DFT results

Experimentally, Rb2SeCl6 (Fm-3m) has a volume of 27.59 Å³/atom (diffraction). vdW-DF-C09 predicts that Rb2SeCl6 in Fm-3m has a volume of 26.7 Å³/atom.
DFT-r2SCAN predicts that KNp2Te6 in Immm has a volume of 35.6 Å³/atom.
Experiment gives C7BrF4N (Pna21) at ambient pressure a volume of 14.34 Å³/atom (180 K, diffraction). DFT (LDA) gives C7BrF4N in Pna21, orthorhombic (at 1 GPa) a volume of 12.1 Å³/atom.
r²SCAN+rVV10 predicts that Cr3Sn in Pm-3n has a volume of 13.3 Å³/atom.
DFT-PBEsol gives Ga8Y3Ca in R3m, rhombohedral a volume of 19.1 Å³/atom.
DFT-r2SCAN predicts that Fe2Se3 in R-3c, rhombohedral has a volume of 16.2 Å³/atom.
In the lab, unstrained RuSrO3 (Pnma) shows a volume of 12.08 Å³/atom (diffraction). PET-OMat-S (machine-learned potential) gives tetragonal RuSrO3 in I4/mcm, tetragonal ((100) plane strained biaxially by +2.4%) a volume of 12.7 Å³/atom.
r²SCAN-L gives TeSe in F-43m, cubic a volume of 38.2 Å³/atom.
In experiments on unstrained SnSrO3 (Pnma), the volume is 13.07 Å³/atom (diffraction). rigid-ion Morse (force field) gives SnSrO3 in Imma, orthorhombic ((100) plane strained biaxially by -1%) a volume of 13.2 Å³/atom.
DFT-HSE06 predicts that Ir3Ge in Pm-3m has a volume of 14.1 Å³/atom.
DFT-PBEsol gives Sb4Te4Se3S in P1, triclinic (-3% [010] uniaxial strain) a volume of 28.2 Å³/atom.
As measured, SnZnCu2S4 (I-4) at ambient pressure has a volume of 20.02 Å³/atom (293 K, diffraction). MACE-MPA-0 (machine-learned potential) gives kesterite-type SnZnCu2S4 (at 4 GPa) a volume of 19.3 Å³/atom.
Measurements on unstrained WSc6O12 (R-3) find a volume of 11.66 Å³/atom (diffraction). PET-OMAD-S+D3(BJ) (machine-learned potential) predicts that WSc6O12 in R-3, rhombohedral ((0001) plane strained biaxially by +2.4%) has a volume of 11.3 Å³/atom.
rigid-ion Morse (force field) gives TiZnGeO5 in C2/c, monoclinic a volume of 11.9 Å³/atom.
MACE-MPA-0 (machine-learned potential) predicts that BiFeO4 in I41/a, tetragonal (at 3 GPa) (remark: doubtful: this method may have relaxed the cell to another structure than the given one) has a volume of 11.5 Å³/atom.
r²SCAN+rVV10 gives NiOF3 in C2/m, monoclinic (-0.8% [010] uniaxial strain) a volume of 12.1 Å³/atom.
DFT-r2SCAN gives Nb4Ru3PtSi8 in I-42m a volume of 15.0 Å³/atom.
DFT-r2SCAN predicts that Pb4SrSe4S in Immm, orthorhombic has a volume of 29.2 Å³/atom.
DFT-PBEsol gives SnAu6Sr2 in Fm-3m, cubic a volume of 23.1 Å³/atom.
DFT-r2SCAN gives La3YIn4 in P4/mmm a volume of 29.8 Å³/atom.
r²SCAN+rVV10 gives Y3O2 in R-3m a volume of 17.8 Å³/atom.
rVV10 predicts that NiSbSe4 in C2/m, monoclinic has a volume of 23.3 Å³/atom.
In experiments on CdBaO2 (Pnma), the volume is 16.86 Å³/atom (diffraction). DFT-PBEsol predicts that CdBaO2 in P4/mmm, tetragonal has a volume of 17.1 Å³/atom.
DFT-HSE06 gives NbInBa2O6 in Fm-3m, cubic a volume of 14.2 Å³/atom.